First-principles data

formula, space group, system, theory, atomic volume [Å³/atom], measured
Si2CGe, Cm, "biaxial ε_∥ = +0.75%, (001) plane", PBEsol, 15.1, -
Mg4Zn3CdTe8, C2, -, HSE06, 32.1, -
brownmillerite barium indate, -, "biaxial ε_∥ = -0.5%, (001) plane", r2SCAN, 17.0, unstrained Ba2In2O5 (Ima2): volume 16.97 Å³/atom (diffraction)
Sn3Bi2Se6, P-31m, -, r2SCAN, 29.7, -
Sn6Ge5Si, P3m1, -0.8% biaxial strain in the (0001) plane, GFN1-xTB (tight binding), 28.1, -
stillwellite-type lead borophosphate, -, at a pressure of 6 GPa, PET-MAD-S 1.6 (machine-learned potential), 11.3, PbBPO5 (P3121) at ambient pressure: volume 11.55 Å³/atom (diffraction)
NbSn2S2Se4, P3m1, "biaxial ε_∥ = -2.4%, (0001) plane", rev-vdW-DF2, 22.3, -
Ir-Ni compound Ir2Ni, P-3m1, "biaxial ε_∥ = -0.75%, (11-20) plane", MACE-MPA-0 (machine-learned potential), 13.4, -